strontium dioxide (SrO2) (Cmcm, orthorhombic) by OFR2 => theoretical band gap 2.47 eV
MgZn5Te6 (P3m1, trigonal), (10-10)-plane biaxial strain: -1.6% by evGW0@PBEsol => theoretical band gap 2.44 eV
AlGa2NAs2 (Imm2, orthorhombic) by DFT-PBEsol => theoretical band gap 0.00 eV
ZrMoZn4 (F-43m, cubic), +1% biaxial strain parallel to (111), zero out-of-plane strain by rMS-RPBEl => theoretical band gap 0.00 eV
Ti2ZnAl3 (Cmmm, orthorhombic) by PBEsol+DMFT => theoretical band gap 0.00 eV
CaCdCu4O6 (Pmm2, orthorhombic), (100)-plane biaxial strain: -3% by DFT-HSE06 => theoretical band gap 0.00 eV
manganese monoxide (MnO) (Cmc2_1, orthorhombic) by B3PW91 (remark: doubtful) => theoretical band gap 2.28 eV [lab value: MnO (Fm-3m): band gap = 4.1 eV (powder, O K-edge x-ray emission and absorption)]
InGa5P5Sb (P3m1, trigonal), (0001)-plane biaxial strain: -1.2% by sX-LDA => theoretical band gap 0.31 eV
MgGaAlSeSTe2 (P1, triclinic), +1.5% biaxial strain parallel to (010), zero out-of-plane strain by HISS => theoretical band gap 2.92 eV
NaLiCuPS4 (I-4), +1.6% biaxial strain in the (001) plane by r2SCAN+D3(BJ) => theoretical band gap 2.06 eV
Pb4Cd2Se5Te (P-3m1, trigonal), (0001)-plane biaxial strain: -0.75% by DFT-r2SCAN => theoretical band gap 0.53 eV
In2BiSbO8 (Immm) by DFT-HSE06 => theoretical band gap 1.44 eV
Ba3BeN2O (P4/mmm, tetragonal) by DFT-r2SCAN => theoretical band gap 0.78 eV
AlBAs2 (P-4m2), -0.5% biaxial strain in the (001) plane by DFT-HSE06 => theoretical band gap 1.32 eV
Mn3Pt (Pm-3m, cubic), (110)-plane biaxial strain: +3% by DFT-r2SCAN => theoretical band gap 0.00 eV [lab value: unstrained Mn3Pt (cubic L1_2, Pm-3m): band gap = 0 eV (metallic, no gap)]
Na4HgP2 (R-3m) by DFT-HSE06 => theoretical band gap 1.57 eV